Simulation summary

We ran SevenNet-l3i5 (machine-learned potential) on monoclinic GaAl5Sb3As3 [Pm, #6] and found that its formation energy per atom is -0.29 eV/atom. We ran PBE+D3(BJ) on triclinic SiGe3N4O2 [P1, #1] (remark: doubtful: it includes the strain energy of another functional's geometry) and found that its excess enthalpy over a mechanical mixture of Cmc21 Ge2N2O and Cmc21 Si2N2O is 3.020 meV per atom. When cubic Ca2HfGeO6 [Fm-3m, #225] is calculated with DFT-PBE, the volume per atom is 12.3 Å3/atom. In the lab, SnO (P4/nmm) shows a band gap of 0.7 eV. When orthorhombic SnO [Pmn2_1, #31] is calculated with GLLB-SC, the computed bandgap is 2.49 eV. We ran DFT-PBEsol on a (10-10) surface slab of ZrN (~8 Å thick, outermost Zr replaced by Ti) and found that its E_vac − E_F is 3.13 eV. When a boron dopant on a silicon site (B_Si) (site 2 of 2) in 4H-SiC (1 out of 16) is calculated with PET-OMat-S (machine-learned potential), the substitution energy E_sub is 2.19 eV. When a (001)-oriented surface of cubic Nb4AlTe8 [F-43m, #216] (film thickness 16.9 Å) is calculated with revPBE, the E_vac − E_F is 4.68 eV. We ran DFT-PBE on a (100)-oriented surface of monoclinic PdNiSi2 [P2_1, #4] (film thickness 13.6 Å) and found that its near-Fermi-level density of states (DOS, window half-width ≈ 0.2 eV) is 0.365 states/eV per atom. We ran PET-OMat-S (machine-learned potential) on a bismuth dopant on a strontium site (Bi_Sr) in cubic SrTiO3 [Pm-3m, #221] (1 out of 8) and found that its substitution energy E_sub is 5.25 eV. We ran DFT-PBEsol on a (0001)-oriented surface of rhombohedral LiFe6Ge4 [R-3m, #166] (film thickness 6.4 Å) and found that its ⟨d_NN⟩ is 2.464 Å, its separation of the film's two opposite outermost atomic planes is 5.107 Å and its shortest interatomic distance is 2.432 Å. When hexagonal Ti3Co3Ge2Si [P-62m, #189] is calculated with MACE-MPA-0 (machine-learned potential), the formation energy per atom is -0.68 eV/atom. In experiments on Si (Fd-3m), the volume is 20.02 Å³/atom (298 K, diffraction). We ran Tersoff (force field) on orthorhombic Si [Cmcm, #63] and found that its volume per atom is 20.0 Å3/atom. In the lab, MgSiP2 (chalcopyrite, I-42d) shows a band gap of 2.03 eV. We ran DFT-HSE06 on orthorhombic MgSiP2 [Pna2_1, #33] and found that its computed bandgap is 2.57 eV. When a tungsten dopant on a tantalum site (W_Ta) in rhombohedral HfTaC2 [R-3m, #166] (with 14.3% tungsten) is calculated with DFT-PBE, the near-Fermi-level density of states (DOS, window half-width ≈ 0.4 eV) is 0.285 states/eV per atom. When a neutral vacant selenium site (Va_Se) (site 1 of 3) in monoclinic Sn2PtS3Se3 [Cm, #8] (36-atom cell, chemical potentials of the pure elements) is calculated with SevenNet-l3i5 (machine-learned potential) (remark: doubtful: it includes the strain energy of another functional's geometry), the defect formation energy is 0.77 eV. Experiment gives bulk NbSi2 (P6222) a band gap of 0 eV (a metal, no gap). We ran DFT-PBE on a (0001)-oriented surface of hexagonal NbSi2 (film thickness 11.0 Å) and found that its computed bandgap is 0.00 eV.